Computed values

Calculations on a sheet of alpha-GeSe (Pnma) (1 layer) with DFT-LDA yield an EA of 3.65 eV. Experimentally, GeSe (Pnma) has an electron affinity of 4.27 eV (ionisation energy less the band gap).
With GGA-PBE, we obtain for a (110)-oriented surface of TlAs (F-43m) (t_film = 11.2 Å) an EA of 4.56 eV.
With GGA-PBE, we obtain for a (001)-oriented surface of C2/c clinoferrosilite (FeSiO3) (t_film = 5.0 Å) an EA of 4.69 eV.
Calculations on a (0001)-oriented surface of alpha-quartz SiO2 (t_film = 5.5 Å) with PBE+D3 yield an EA of 4.65 eV. When SiO2 (phase not stated) is measured, the electron affinity is 0.9 eV.
Calculations on a (11-20)-oriented surface of ScAlN2 (R-3m) (t_film = 7.6 Å) with GGA-PBEsol yield an EA of 3.08 eV.
With r2SCAN meta-GGA, we obtain for a (001)-oriented surface of rocksalt SnTe (t_film = 9.4 Å) an EA of 3.84 eV. In experiments on SnTe (cubic, Fm-3m), the electron affinity is 4.5 eV (298 K).
With r2SCAN meta-GGA, we obtain for an isolated sheet of sudovikovite (PtSe2) (2 layers thick) an EA of 4.61 eV.
Calculations on a (100)-oriented surface of GeSiN2O (P21) (t_film = 19.2 Å) with DFT-LDA yield an EA of 4.01 eV.